DFT (PBE) run on CaMgS2(10-10) surface (space group R-3m, rhombohedral), film thickness 5.6 Å finished: computed direct gap Eg,dir = 2.087 eV
DFT (PBEsol) run on Zn2NCl (space group Pna21), (010) surface, 7.3 Å film finished: computed direct gap Eg,dir = 2.448 eV; vs expt.: bulk Zn2NCl (Pna21): band gap 3.21 eV
SCAN run on GaPSe4 (space group I-4) finished: computed direct gap Eg,dir = 2.208 eV
PBE+D3 run on ordered In0.5Ga0.5Se0.5Te0.5 (space group R3m, rhombohedral), sheet, 3 monolayers finished: computed direct gap Eg,dir = 0.731 eV
DFT (PBE) run on CuGaSSe (space group Cc), (010) surface, 7.8 Å film finished: computed direct gap Eg,dir = 1.163 eV; vs expt.: bulk CuGaSSe (I-42d): optical gap 1.92 eV (absorption)
DFT-LDA run on CdHgS2 (space group Pca21), (100) surface, 10.8 Å film finished: computed direct gap Eg,dir = 1.024 eV
HSE06 hybrid DFT run on brookite TiO2(010) surface (space group Pbca, orthorhombic), film thickness 9.2 Å finished: computed direct gap Eg,dir = 4.127 eV; vs expt.: bulk TiO2 (brookite, Pbca): band gap 3.2 eV (approximate)
PBE0@PBE run on ZrS2(010) surface (space group P21/c, monoclinic), film thickness 9.5 Å finished: computed direct gap Eg,dir = 2.782 eV
PBE0@PBE run on In6Se5S (space group Cm, monoclinic), sheet, 2 monolayers finished: computed direct gap Eg,dir = 2.379 eV
DFT (PBEsol) run on InGaAlAs3 (space group Cm, monoclinic) finished: computed direct gap Eg,dir = 0.287 eV
HSE06@PBE run on Al2CO(11-20) surface (space group P-6m2, hexagonal), film thickness 3.4 Å finished: computed direct gap Eg,dir = 3.582 eV
HSE06@PBE run on In5GaP6 (space group P31m), (10-10) surface, 18.7 Å film finished: computed direct gap Eg,dir = 1.601 eV
DFT (PBEsol) run on InAlN2 (space group P3m1), (11-20) surface, 9.9 Å film finished: computed direct gap Eg,dir = 1.029 eV; vs expt.: Al0.5In0.5N (alloy, wurtzite, P63mc): optical gap 2.56 eV (film, sputtered on sapphire, degenerate n-type 10^20-10^21 cm-3, Burstein-Moss shifted)
GLLB-SC run on ordered Sn0.5Ge0.5Se0.25Te0.75 (space group Cm, monoclinic) finished: computed direct gap Eg,dir = 0.713 eV
DFT-LDA run on NaYF4 (space group R-3m), (11-20) surface, 7.7 Å film finished: computed direct gap Eg,dir = 6.164 eV
HSE06+D3(BJ) run on beta-PbO (space group Pbcm), sheet, 1 layer finished: computed direct gap Eg,dir = 3.786 eV; vs expt.: bulk PbO (P4/nmm): smallest direct gap 2.84 eV (300 K, optical absorption)